Calculated properties

At the r²SCAN level, MgHfO3 (space group R3c) shows an electronic dielectric constant of 3.84, a lowest optical phonon frequency at Γ of 160 cm-1, a highest optical phonon frequency for q → 0 including the nonanalytic term of 762 cm-1 and a mean polar phonon frequency of 277 cm-1.
According to r²SCANh, double perovskite Ba₂LuSbO₆ has an electronic dielectric constant of 3.86, a lowest optical phonon frequency at Γ of 74 cm-1 and a highest optical phonon frequency for q → 0 including the nonanalytic term of 775 cm-1.
At the r²SCAN level, YAgTe2 (space group P-421m) shows an electronic dielectric constant of 9.74.
At the r²SCAN level, Ga2SeS (space group P-3m1) shows an electronic dielectric constant of 6.29. In experiments on Ga2SeS (alloy, P63/mmc), the electronic permittivity is 6.21 (single-oscillator fit of optical refractive index).